First-principles data

Zr3GeO8 [P-43m] | GGA-PBEsol | volume 10.7 Å³ per atom [expt.: Zr3GeO8 (I-42m): volume 10.91 Å³/atom (diffraction)]
SrRuO3 [I4/mcm], +2.4% biaxial strain in the (001) plane | GGA-PBE | net magnetic moment 0.36 μB per atom [expt.: unstrained SrRuO3 (orthorhombic): saturation moment per atom 0.28 μB (low temperature)]